Ta2NbTiC3 (space group R3m), at 10 GPa by PBEsol -> lattice constant a 3.068 Å, lattice constant c 29.72 Å, density 11.08 g/cm³, mean distance to the nearest neighbour 2.146 Å, mean distance from the Ti site to its 3 nearest neighbours 2.088 Å
iron lead tantalum oxide FePb$_{2}$TaO$_{6}$ (space group Pmna) by LDA (remark: not the ground state; doubtful: it includes the strain energy of another functional's geometry) -> energy of formation -2.2 eV/atom
PbSrHfZrO$_{6}$ (space group F$\bar{4}$3m), on the lattice of BaSrHfZrO6 by HSE06@PBE -> calculated smallest direct gap 4.616 eV
cubic perovskite CsCaF$_{3}$, +3.38% shear strain between [110] and [001] by PBE0@PBE -> calculated band gap 10.1 eV
PbSrHfNbO$_{6}$ (space group F$\bar{4}$3m) by MACE-MPA-0 (machine-learned potential) -> lowest optical phonon at the zone centre (negative if imaginary) -120.1 cm⁻¹
ordered MgS$_{0.5}$Te$_{0.375}$Se$_{0.125}$ (space group P3m1) by PET-OMat-S (machine-learned potential) -> elastic constant C44 13.91 GPa
ordered ZnSn$_{0.5}$Ge$_{0.5}$O$_{3}$ (space group R3), +2% biaxial strain in the (0001) plane by rigid-ion Morse (force field) -> energy relative to the unstrained cell 10.37 meV/atom, mean in-plane stress, positive in tension 7.724 GPa
scandium titanium bismuth oxide ScTi$_{2}$BiO$_{6}$ (space group R3) by SevenNet-0 (machine-learned potential) (remark: doubtful: it relaxed to a cell whose proportions differ from the given one's by over 8%) -> elastic constant C44 46.02 GPa, Poisson's ratio (Hill average) 0.352, longitudinal speed of sound in a polycrystal 5.696 km/s, transverse speed of sound in a polycrystal 2.722 km/s, elastic Debye temperature 397.0 K
tungsten molybdenum oxide W$_{2}$MoO$_{9}$ (space group P$\bar{3}$m1), -1.6% uniaxial strain along [0001] by CHGNet 0.3.0 (machine-learned potential) -> volume 14 Å³/atom
intermetallic TiCo (space group Pm$\bar{3}$m), -0.75% biaxial strain in the (001) plane by r²SCAN -> lowest optical phonon at the zone centre (negative if imaginary) 247.4 cm⁻¹
MgSn5O6 (space group P4mm), +1.6% biaxial strain in the (001) plane by PBE+D3(BJ) -> mean electron mass 0.34 m_e
TaSbO$_{5}$ (space group Pm), -1.5% biaxial strain in the (001) plane by RPBE -> calculated band gap 1.8 eV
BiSbS$_{3}$, two-dimensional structure by HSE06 -> calculated band gap 1.4 eV
palladium nickel silicide PdNiSi$_{4}$ (space group R$\bar{3}$m) by MACE-MPA-0 (machine-learned potential) (remark: doubtful: it relaxed to a cell whose proportions differ from the given one's by over 8%) -> lowest optical phonon at the zone centre (negative if imaginary) 30.76 cm⁻¹
Sr$_{2}$BN$_{2}$Br (space group R$\bar{3}$m), -2% biaxial strain in the (0001) plane by PBEsol -> volume 21 Å³/atom
intermetallic NiPt (space group R$\bar{3}$m) by PBEsol -> net moment 0.5 μB/atom; vs experiment: Ni0.5Pt0.5 (alloy, Fm-3m): saturation moment per atom 0.22 μB (average moment per atom)
FeMoAs2 (space group Pmn21), -4.5% biaxial strain in the (100) plane by PBE -> longest distance from Mo to its first shell of neighbours 2.556 Å, strain normal to the (100) plane 6.045 %
tin lead zirconium oxide SnPbZr$_{2}$O$_{6}$ (space group Pmm2) by LDA -> hole mass (harmonic mean over directions) 0.579 m_e
B2 MnAu (space group Pm$\bar{3}$m), +3% biaxial strain in the (111) plane by PBE -> volume 17 Å³/atom
trigonal Se (space group P3$_{1}$21) by optB88-vdW (remark: doubtful: it relaxed to a cell whose proportions differ from the given one's by over 8%) -> volume 26 Å³/atom; vs experiment: volume 27.26 Å³/atom (diffraction)
HfVO4 (space group P-4m2) by r²SCAN -> energy of formation -3.1 eV/atom
cadmium titanium antimonide CdTiSb$_{2}$ (space group R3m) by PBEsol -> energy of formation 0.1 eV/atom
HfZrO4 (space group Pc) by PBE (remark: doubtful: it includes the strain energy of another functional's geometry) -> energy of formation -3.4 eV/atom
tantalum niobium vanadium nitride Ta$_{3}$Nb$_{4}$VN$_{8}$ (space group Cm), -1.2% biaxial strain in the (001) plane by PBEsol -> volume 10 Å³/atom